{"formula": "Al3PSe3", "sg": "Cc, monoclinic", "xc": "DFT (r2SCAN)", "volume [Å³/atom]": 23.5}
{"formula": "Na3AlF6", "sg": "P21/c", "xc": "DFT (r2SCAN)", "volume [Å³/atom]": 11.5, "experiment": "volume = 11.75 Å³/atom (diffraction)"}
{"formula": "AgFeCl6", "sg": "R3, rhombohedral", "xc": "r2SCAN+U+rVV10", "volume [Å³/atom]": 23.8}
{"formula": "La2Be4O7", "sg": "P312, trigonal", "xc": "DFT (r2SCAN)", "volume [Å³/atom]": 11.6}
{"formula": "LaNiP", "sg": "P63/mmc, hexagonal", "xc": "DFT (r2SCAN)", "volume [Å³/atom]": 19.1}
{"formula": "tetradymite-type Bi2Te2Se", "sg": "R-3m, rhombohedral", "xc": "r2SCAN+D4", "volume [Å³/atom]": 33.4}
{"formula": "Ca2LaPbN", "sg": "P4/mmm, tetragonal", "xc": "DFT-PBE", "volume [Å³/atom]": 25.1}
{"formula": "MgMn6Ge6", "sg": "P6/mmm, hexagonal", "xc": "DFT (r2SCAN)", "volume [Å³/atom]": 14.3}
{"formula": "CuO", "sg": "I4/mmm, tetragonal", "case": "non-spin-polarized", "xc": "DFT-PBE", "volume [Å³/atom]": 11.9, "experiment": "CuO (C2/c): volume = 9.85 Å³/atom (diffraction)"}
{"formula": "Ag3Cd2Fe3S8", "sg": "Cc, monoclinic", "xc": "r2SCAN+rVV10", "volume [Å³/atom]": 21.7}
{"formula": "Ti2MnCu", "sg": "P4/mmm, tetragonal", "xc": "DFT (r2SCAN)", "volume [Å³/atom]": 13.6}
{"formula": "Lu3O4Cl", "sg": "Cmcm, orthorhombic", "xc": "DFT (r2SCAN)", "volume [Å³/atom]": 14.4}
{"formula": "LuFe2O4", "sg": "P2/m, monoclinic", "xc": "r2SCAN+U+rVV10", "volume [Å³/atom]": 12.2, "experiment": "LuFe2O4 (R-3m): volume = 12.34 Å³/atom (diffraction)"}
{"formula": "LuMgIrPd", "sg": "F-43m", "xc": "DFT-PBE", "volume [Å³/atom]": 17.8}
{"formula": "Zr2VH6", "sg": "P4/nmm, tetragonal", "xc": "DFT (r2SCAN)", "volume [Å³/atom]": 8.1}
{"formula": "BaSrI3", "sg": "Cmc21", "xc": "DFT (r2SCAN)", "volume [Å³/atom]": 43.9}